Calculated properties

NaHgP (P63/mmc) by HSE06 → formation energy -0.26 eV/atom
CsNi3Sn5 (P4mm) by r2SCAN → formation energy 0.02 eV/atom
ZrTeS (P3m1) by r2SCAN+D4 → formation energy -1.43 eV/atom
Ba₃Y₂UO₉ (P6₃/mmc), compare: mixture by PBEsol → volume in PBEsol 16.77 Å³ per atom, formation energy in PBEsol -3.214 eV per atom
Bi(SO₄)F (C222₁) by HSE06 → computed band gap 4.84 eV
ScZnAl (P6̄2m) by r2SCAN → volume 17.8 Å³/atom
UPSe (P4/nmm) by r2SCAN (remark: the magnetic order is undecided) → largest atomic moment 2.28 μB, magnetisation 0.44 T, size of the spin polarisation at Fermi level 78 %, lead of parallel spins over the best other order 1 meV per magnetic atom; vs expt.: ordered moment 1.4 μB (ZrSiS type, for U); UPSe (I4/mmm): saturation moment per atom 0.3433 μB (5 K, spontaneous moment from easy-axis magnetisation)
Zr₂TiO₃ (P6̄2m) by r2SCAN+U (remark: the magnetic order is undecided) → net magnetic moment 0.00 μB/atom
Ni6Ge2As (P-62m) by r2SCAN → volume 12.0 Å³/atom
NiTa₂Te₂ (P2/m) by PBE → volume 28.5 Å³/atom
BaVO₃ (P6₃/mmc) by PBE → density 5.61 g/cm³, energy above competing phases 138 meV/atom, cohesive energy 5.97 eV/atom, states at Fermi level 0.67 per eV per atom
Rb3Na3Gd2Br12 (P1) by r2SCAN+rVV10 → formation energy -2.00 eV/atom